| formula | symmetry | case | functional | remark | result | observed |
|---|---|---|---|---|---|---|
| hexagonal RuOsB$_{2}$ | P-6m2 | - | r2SCAN | - | volume per atom 10.2 Å^3/atom | - |
| hexagonal Th$_{3}$RuAl$_{5}$ | P-62m | - | PBEsol | - | net magnetic moment μ 0.00 μB per atom | - |
| trigonal PbAlIO$_{6}$ | P312 | - | r2SCAN | - | volumetric mass density 6.27 g/cm^3; formation energy with respect to competing phases -40 meV per atom; cohesive energy (E$_{coh}$) 4.17 eV per atom | - |
| CdAs2O6 | P-31m | - | DD-r2SCANH with spin-orbit coupling | - | E$_{g}$^dir − E$_{g}$ (DD-r2SCANH) 0.47 eV | - |
| orthorhombic SrPbGeSe$_{4}$ | Ama2 | - | r2SCAN | - | volumetric mass density 5.54 g/cm^3; formation energy with respect to competing phases -5 meV per atom; cohesive energy (E$_{coh}$) 3.68 eV per atom | - |
| Ge2SiC3 | Cmc21 | - | r2SCAN | - | m*$_{e}$ along the lightest axis 0.21 mₑ; effective electron mass m$_{n}$* in the direction of largest mass 0.86 mₑ; electron DOS mass 0.90 mₑ; energy of the next band above the CBM at the same k-point, relative to the CBM 1.97 eV; minimum energy separation to the next conduction band for states near the CBM 0.08 eV; m$_{h}$* along the lightest direction 0.75 mₑ | - |
| monoclinic Cs$_{3}$SiS$_{3}$ | C2/m | - | r2SCAN+rVV10 | - | formation enthalpy -1.37 eV per atom | - |
| monoclinic Ca$_{5}$Hg$_{3}$O$_{4}$Br$_{8}$ | Pm | - | r2SCAN+rVV10 | - | dn_avg/dP 21.81 10⁻³ per GPa; maximum stress-optic coefficient 28.6 per TPa; max. AOFM for longitudinal acoustic waves 27.21 10⁻¹⁵ s³/kg; largest Brillouin scattering figure of merit n⁷p²/ρv 598.9 10⁻⁹ m² s/kg | - |
| trigonal Li$_{8}$AlN | P3m1 | compare: mixture | PBEsol against the same mixture | - | E(compound) − E(competing-phase mixture) in PBEsol 40 meV per atom | - |
| LiBaP | P63/mmc | carriers: electrons | PBEsol, with the gap widened to HSE06's | - | ion-clamped dielectric constant (E$_{g}$ increased to the HSE06 value) 7.5; static relative permittivity ε$_{r}$ with the bandgap opened to match HSE06 31.3 | - |
| ScAl2O3N | R3m | - | r2SCAN | - | volumetric mass density 3.67 g/cm^3 | - |
| NaH | P63/mmc | - | r2SCAN+rVV10 | - | volume per atom 16.2 Å^3/atom | NaH (Fm-3m): volume 14.53 Å³/atom (diffraction) |
| orthorhombic CaIrAl | Cmcm | - | isotropic Eliashberg theory in r2SCAN | - | superconducting T$_{c}$ within the isotropic approximation to Eliashberg theory 0.2 K | - |
| monoclinic ordered BiTa$_{0.5}$Nb$_{0.5}$O$_{4}$ | C2 | - | r2SCAN+rVV10 | - | volumetric mass density 8.72 g/cm^3; formation energy with respect to competing phases 22 meV per atom; cohesive energy (E$_{coh}$) 5.98 eV per atom | - |
| orthorhombic NaSnI$_{3}$ | Imm2 | - | HSE06 | - | calculated electronic band gap 1.97 eV | - |
| KLiPb2Te3 | R3m | - | r2SCAN | without LO-TO splitting | highest Γ-point phonon frequency 340 cm⁻¹ | - |
| SiTeSe | Cc | - | HSE06 | - | calculated electronic band gap 2.25 eV | - |
| tetragonal SnP$_{2}$O$_{4}$F$_{5}$ | P4/nnc | - | r2SCAN+rVV10 | - | calculated electronic band gap 4.31 eV | - |
| Be5Al3B4 | I-42m | - | linear response in r2SCAN | - | λ$_{ep}$ 0.27 | - |
| CsTl(NO3)2 | R3m | - | r2SCAN | - | net magnetic moment μ 0.00 μB per atom | - |
| trigonal potassium germanium fluoride | - | - | HSE06+D3 | - | formation enthalpy -2.94 eV per atom | formation enthalpy -2603 kJ/mol (at 298 K, by solution calorimetry) |
| 2H-strontium nickelate | - | - | r2SCAN+U | - | volumetric mass density 5.44 g/cm^3; formation energy with respect to competing phases 17 meV per atom | - |
| TlOCl | R-3m | - | r2SCAN+rVV10 | - | average electron effective mass 0.21 mₑ | - |
| CsPt2Al2 | I4/mmm | - | r2SCAN+rVV10 | - | net magnetic moment μ 0.00 μB per atom | - |
| YSnAs2 | P4/mmm | - | r2SCAN+rVV10 | - | calculated electronic band gap 0.00 eV | - |
| tetragonal ScZrN | I4$_{1}$md | - | r2SCAN | - | volumetric mass density 5.14 g/cm^3; cohesive energy (E$_{coh}$) 6.21 eV per atom; total DOS at the Fermi energy 0.518 per eV per atom | - |
| half-Heusler MgCuSb | F-43m | wavelength: 250, thickness: 10 | PBEsol | - | lowest plasma energy ħω_p over all polarisations 2.90 eV; middle principal plasma frequency normalised by the highest 1; reflectivity at 250 nm 60 %; localized surface plasmon resonance quality factor −ε$_{1}$/ε$_{2}$ at 250 nm 0.91; L* 77; redness (a*) 1 | - |
| cubic thallium magnesium trichloride (TlMgCl$_{3}$) | Pm-3m | - | r2SCAN+rVV10 | - | static ε$_{r}$ 25.4 | - |
| orthorhombic SrCu$_{2}$SiSe$_{4}$ | I222 | - | HSE06 | - | calculated electronic band gap 1.30 eV | - |
| monoclinic K$_{2}$Be$_{2}$TeS$_{4}$ | C2/m | - | r2SCAN+rVV10 | without LO-TO splitting | highest Γ-point phonon frequency 609 cm⁻¹ | - |
| Li2AgCd | Fm-3m | - | r2SCAN | - | calculated electronic band gap 0.00 eV | - |
| rhombohedral Ti$_{2}$Os$_{3}$Sb$_{2}$ | R3m | - | r2SCAN | - | net magnetic moment μ 0.00 μB per atom | - |